Formula	Symmetry	System	observed	Method	Remark	Result
TiGeSi(001) slab	C2/c	10.9 Å thick film	-	PBE	-	surface energy 1.65 J/m2
MoRuGe2	P2_1	-	-	LDA	doubtful: it includes the strain energy of another functional's geometry	formation energy -0.22 eV/atom
Fe2PCl	P4mm	sheet, 3-layer	-	rev-vdW-DF2	-	density of states within about 0.2 eV of the Fermi level 0.675 states/eV per atom; spin polarisation near the Fermi level -21.20 %; largest spin moment on one atom 2.161 μB
TiSn2S6	C2/m	sheet, 2-layer	-	AM05	-	electron affinity 5.80 eV
CoAg	R-3m	(11-20) surface, 8.0 Å film	-	MACE-MPA-0 (machine-learned potential)	-	surface energy 0.92 J/m2
Ga2BAs3(11-20) slab	P3m1	7.7 Å thick film	-	r²SCAN	-	mean distance to the nearest neighbour 2.236 Å; distance between the film's outermost nuclei 6.613 Å; shortest distance between two atoms 2.036 Å
HfZrN2	P-6m2	(11-20) surface, 4.7 Å film	-	optB88-vdW	-	work function 3.87 eV
zinc blende cadmium selenide(110) slab	-	10.8 Å thick film	CdSe (P63mc): electron affinity 4.95 eV (approximate value)	HSE06@PBE	-	electron affinity 4.19 eV
lonsdaleite (carbon)	-	(10-11) facet, slab thickness 4.8 Å, H-passivated	-	PBEsol+D3	doubtful: it includes the strain energy of another functional's geometry	surface energy relative to the bulk and H2 molecules -0.882 J/m²
t-hafnium oxide	-	-	HfO2 (P21/c): volume 11.53 Å³/atom (diffraction)	SevenNet-0 (machine-learned potential)	-	volume 11.3 Å³/atom
SnGeO4	Cmmm	-	-	PBE0@PBE	-	calculated widest gap near the Fermi level 3.506 eV; calculated gap between filled and empty levels 3.506 eV
MgZnSe2	R3m	lithium at the magnesium position, 1 of 7 replaced	-	PBE+D3(BJ)	-	calculated widest gap near the Fermi level 1.529 eV; calculated gap between filled and empty levels 0.000 eV